Calculated properties

[DFT (r2SCAN)] orthorhombic Fe4Zr3Ge4 in Immm: energy of formation = -0.48 eV per atom
[HSEsol] cubic WBa3O6 in Fm-3m: energy of formation = -2.70 eV per atom
[r²SCAN+rVV10] orthorhombic Y2Ge in Pnma: energy of formation = -0.78 eV per atom
[r²SCANh] orthorhombic Ti2SrO5 in Pnma: energy of formation = -3.42 eV per atom
[hybrid DFT (HSE06)] Cu2BeSnTe4 in I-4: energy of formation = -0.32 eV per atom
[DFT (r2SCAN)] YSc2S3 in P-3m1: energy of formation = -2.15 eV per atom
[DFT (r2SCAN)] monoclinic Ca2BN in C2/m: energy of formation = -0.82 eV per atom
[r²SCAN+U] tetragonal V4SrO9 in P4/n: energy of formation = -2.65 eV per atom
[DFT (r2SCAN)] orthorhombic GaNi2Dy in Pnma: energy of formation = -0.54 eV per atom
[r²SCAN+rVV10] hexagonal SrSb2O7B2 in P6_3/m: energy of formation = -2.28 eV per atom
[r²SCAN+rVV10] Ag2ZnSnTe4 in I-4: energy of formation = -0.23 eV per atom
[DFT (r2SCAN)] monoclinic TaBa2N3 in C2/c: energy of formation = -1.32 eV per atom
[r²SCAN+U] MnCrF5 in C2/c: energy of formation = -2.98 eV per atom
[DFT (r2SCAN)] L21 TiCo2Ge: energy of formation = -0.51 eV per atom [expt.: formation enthalpy -237.2 kJ/mol (powder, 298 K, high-temperature direct synthesis calorimetry)]
[DFT (r2SCAN)] ZrMo2O8 in Pmn21: energy of formation = -2.53 eV per atom
[optB86b-vdW] RbOH·H2O in Cmc21: energy of formation = -1.28 eV per atom [expt.: RbOH(H2O) (phase not stated): formation enthalpy -177.8 kcal/mol (298 K)]
[DFT (r2SCAN)] monoclinic Al2Mo3Si4 in C2: energy of formation = -0.44 eV per atom
[rev-vdW-DF2] orthorhombic SrTlBr3 in Cmcm: energy of formation = -1.66 eV per atom
[r²SCAN+rVV10] C49 HfSi2 in Cmcm: energy of formation = -0.59 eV per atom
[r²SCAN+rVV10] rhombohedral InBi2S4 in R-3m: energy of formation = -0.43 eV per atom
[DFT (r2SCAN)] AgCd2AlS4 in Pmn21: energy of formation = -0.86 eV per atom
[hybrid DFT (HSE06)] Ga8O5(BO4)(BO3)3 in Cm: energy of formation = -2.13 eV per atom
[r²SCAN+rVV10] KLiZnS2 in I-4m2: energy of formation = -1.32 eV per atom
[DFT (r2SCAN)] orthorhombic ZrHo2CaN4 in Fmm2: energy of formation = -1.86 eV per atom
[r²SCAN+U+rVV10] tetragonal FeBa2O3Br in P4/nmm: energy of formation = -2.52 eV per atom
[r²SCANh] hexagonal ScGdO3 in P6_3cm: energy of formation = -3.79 eV per atom
[DFT (r2SCAN)] η-Fe5Si3: energy of formation = -0.24 eV per atom [expt.: formation enthalpy -245 kJ/mol (298 K)]
[DFT (r2SCAN)] orthorhombic Zn3K2S4 in Ibam: energy of formation = -1.15 eV per atom
[DFT (r2SCAN)] monoclinic WMgYNaO6 in P2_1: energy of formation = -2.92 eV per atom
[B3LYP] zincblende CdTe: energy of formation = -0.65 eV per atom [expt.: formation enthalpy -93 kJ/mol, or -0.48 eV/atom (298 K, thermochemical tables)]
[r²SCAN+rVV10] CdZn3O4 in P-43m: energy of formation = -1.52 eV per atom
[r²SCAN+rVV10] LiTaTeO6 in R3: energy of formation = -2.14 eV per atom